Computed values

Task: estimate the EAM (force field) result for tetrataenite (NiFe) (ε_biax = -1.5% in the (001) plane) (remark: without LO-TO splitting).
Answer: highest phonon wavenumber at q = 0 (without LO–TO splitting) 501 cm^-1

Q: What does PBE+D3(BJ) give for zinc-blende AlP (F-43m)?
A: The Voigt-Reuss-Hill Poisson ratio ν_VRH is 0.274, the empirically estimated Vickers hardness is 7.146 GPa, the speed of sound (longitudinal, polycrystalline) is 7.992 km/s, the polycrystalline shear wave velocity is 4.461 km/s and the Debye temperature from elastic wave velocities is 542.6 K.
As measured, it has a Vickers hardness of 9.4 GPa (zincblende) and a Debye temperature of 687 K (300 K).

Q: What does PBEsol give for CuAuTe (Cmcm) (remark: without LO-TO splitting)?
A: The highest phonon wavenumber at q = 0 (without LO–TO splitting) is 254 cm^-1.

Task: estimate the PET-OMat-S (machine-learned potential) result for Cs2InSbBr6 (Fm-3m) (-3% (111) biaxial strain, out-of-plane dimension fixed).
Answer: energy difference ΔE with respect to the unstrained lattice 7.863 meV atom⁻¹ and ⟨σ_∥⟩ (tension positive) -1.129 GPa

Q: What does r2SCAN give for hafnium ditelluride (P-3m1)?
A: The DOS near E_F (about ±0.2 eV) is 0.225 states/eV per atom and the average Fermi velocity is 4.698 10⁵ m/s.

Q: What does PBEsol give for scandium niobate (P-4m2) (under 9 GPa pressure)?
A: The lattice parameter a is 3.444 Å, the lattice parameter c is 5.045 Å, the volumetric mass density is 5.601 g cm⁻³, the mean nearest-neighbour (NN) spacing is 1.997 Å, the shortest O–X distance (X in the first shell) is 1.964 Å and the maximum first-shell bond length around oxygen is 2.030 Å.

Q: What does Stillinger-Weber (force field) give for ordered HgSe0.25Te0.75 (P-43m) (uniaxial [111] strain of -1.2%) (remark: without LO-TO splitting)?
A: The highest phonon wavenumber at q = 0 (without LO–TO splitting) is 199 cm^-1.

Task: estimate the r2SCAN result for HfZrVN3 (P3m1) (remark: doubtful).
Answer: volume 10.8 A^3/atom

Task: estimate the PET-OMat-S (machine-learned potential) result for TiVSi2 (Cmmm).
Answer: volume 13.8 A^3/atom

Task: estimate the PBE result for a sheet of Bi3SbSe6.
Answer: theoretical direct band gap 1.097 eV

Q: What does SevenNet-l3i5 (machine-learned potential) give for lead metastannate (I4/m) (-3% (001) biaxial strain, out-of-plane dimension fixed)?
A: The energy difference ΔE with respect to the unstrained lattice is 8.885 meV atom⁻¹ and the ⟨σ_∥⟩ (tension positive) is -2.820 GPa.

Q: What does PET-MAD-S 1.6 (machine-learned potential) give for La2Ir2Ga3Sb3 (Cm) (ε_biax = +1% in the (001) plane)?
A: The volume is 23.1 A^3/atom.

Task: estimate the PBE+D4 result for AlB5Sb6 (P-6m2) (remark: doubtful: it includes the strain energy of another functional's geometry).
Answer: formation energy 0.99 eV/atom

Q: What does PBE give for Mg17CoAl11 (Cm)?
A: The total magnetic moment per atom is 0.00 μ_B/atom.

Task: estimate the PBE+U result for iron tellurate (P42/mnm).
Answer: volume 11.2 A^3/atom
When Fe2TeO6 (P42/mnm) is measured, the volume is 10.71 Å³/atom (diffraction).

Task: estimate the r2SCAN result for ordered Mg0.2Zn0.8O (R-3m).
Answer: volume 9.7 A^3/atom

Task: estimate the PBEsol result for Co3Fe (P-3m1).
Answer: DOS near E_F (about ±0.2 eV) 1.119 states/eV per atom, average Fermi velocity 2.628 10⁵ m/s, spin polarisation of the electronic states near the Fermi level -57.33 % and maximum local spin moment 2.305 Bohr magnetons

Task: estimate the WC result for HgAg6Cl8 (Fm-3m).
Answer: direction-averaged hole mass m_h (harmonic mean) 0.663 m₀

Q: What does LDA give for Ti3SiC4 (P-43m)?
A: The formation energy is -0.03 eV/atom.

Task: estimate the LDA result for Ge3Si (P3m1) (-1.5% uniaxial strain along [0001], other dimensions held) (remark: doubtful: the gap is so narrow that the bands may be crossed or inverted).
Answer: theoretical direct band gap 0.080 eV

Task: estimate the GLLB-SC result for rutile tin dioxide (P42/mnm) (ε_biax = +0.75% in the (110) plane).
Answer: electron band mass 0.24 m₀
Experiment gives unstrained SnO2 (rutile, P42/mnm) an electron mass of 0.24 m_e.

Task: estimate the PBE result for KBaSnBiO6 (F-43m) (at 12 GPa).
Answer: volume 13.7 A^3/atom

Q: What does PBE give for Co9HgTlPb (I4mm)?
A: The formation energy is 0.47 eV/atom.

Q: What does rev-vdW-DF2 give for MnFeSe2 (P-4m2) (ε_biax = -1.2% in the (001) plane)?
A: The DOS near E_F (about ±0.2 eV) is 0.794 states/eV per atom, the average Fermi velocity is 2.552 10⁵ m/s, the spin polarisation of the electronic states near the Fermi level is 9.12 %, the maximum local spin moment is 1.725 Bohr magnetons, the energy difference ΔE with respect to the unstrained lattice is 2.802 meV atom⁻¹ and the ⟨σ_∥⟩ (tension positive) is -2.284 GPa.

Q: What does PBE give for Er3NiSi3 (C2/m)?
A: The lattice parameter a is 10.26 Å, the cell parameter along the b axis is 4.161 Å, the lattice parameter c is 13.42 Å and the conventional unit cell angle β is 110.5 degrees.

Task: estimate the SevenNet-0 (machine-learned potential) result for tetragonal thallium pertechnetate.
Answer: bulk modulus B_0 21 GPa

Task: estimate the PBEsol result for silicon diselenide (P3121).
Answer: formation energy -0.30 eV/atom
Experiment gives SiSe2 (phase not stated) a formation enthalpy of -177.6 kJ/mol (single crystal, 298.15 K, fluorine combustion calorimetry).

Q: What does PBEsol give for Si5C3 (Cm) (-2.4% biaxial strain in the (001) plane)?
A: The volume is 12.2 A^3/atom.

Task: estimate the mBJ result for BaPbSn2O6 (P4/mmm).
Answer: theoretical E_g 2.92 eV

Q: What does PBE give for In3P2As (P3m1) (remark: doubtful)?
A: The isotropic shear modulus μ (Hill approximation) is 27.26 GPa, the polycrystalline Young's modulus (Hill) is 69.80 GPa, the stiffness matrix element C11 is 95.02 GPa, the stiffness matrix element C12 is 38.27 GPa, the stiffness matrix element C13 is 27.05 GPa and the stiffness matrix element C33 is 101.7 GPa.

Q: What does LDA give for Al2AsSb (P3m1)?
A: The theoretical direct band gap is 0.363 eV.

Task: estimate the vdW-DF-cx result for CaCdO2 (P4/mmm).
Answer: theoretical E_g 0.00 eV
Experimentally, Cd0.5Ca0.5O (alloy, Fm-3m) has an optical gap of 2.83 eV.